Computed values

wurtzite-derived MoN4Zn3 by PBEsol => formation energy -0.27 eV/atom
indium vanadate [#63], +2.25% [010]/[001] shear strain by SCAN+rVV10 => energy relative to the unstrained cell 0.854 meV/atom, shear stress 0.972 GPa
As2Cu2Ga4S3Se [#5] by HSE06 (remark: doubtful: it includes the strain energy of another functional's geometry) => energy of mixing from CuGa2AsSe2 and CuGa2AsS2 in the I-4m2 structure 1.024 meV/atom
Cl3GeH4N [#146], under an applied pressure of 1 GPa by HSE06+D3 => lowest optical phonon at the zone centre (negative if imaginary) 54.96 cm⁻¹
copper germanium sulfide [#157] by PBEsol => formation energy -0.28 eV/atom; vs experiment: Cu2GeS3 (Cc): formation enthalpy = -213.7 kJ/mol, or -0.3691 eV/atom (298 K, EMF with Cu4RbCl3I2 solid electrolyte)
FeAs2 [I4/mcm] by LDA => density of states within about 0.2 eV of the Fermi level 0.609 states/eV per atom
CaYAgSe3 [Cmcm], on the lattice of SrYAgSe3 by HISS+SOC => computed smallest direct gap 2.680 eV
lithium beryllium silicide (Li2BeSi) [#216] by PET-OMAD-S (machine-learned potential) (remark: without LO-TO splitting) => highest zone-center phonon frequency 475 cm-1
Ag-Sn compound AgSn2 [#140], keeping the AgIn2 lattice by HISS => density of states within about 0.2 eV of the Fermi level 0.360 states/eV per atom
scandium aluminum nitride (Sc5Al3N8) [#47] by PBEsol => transverse speed of sound in a polycrystal 6.285 km/s, elastic Debye temperature 951.7 K
Ni-Cu-Al compound Ni2CuAl3 [#164] by EAM (force field) => lowest optical phonon at the zone centre (negative if imaginary) 92.77 cm⁻¹
niobium monoxide [#221], uniaxial [111] strain of +1% by PET-MAD-S 1.6 (machine-learned potential) => energy relative to the unstrained cell 0.908 meV/atom, uniaxial stress, positive in tension 2.240 GPa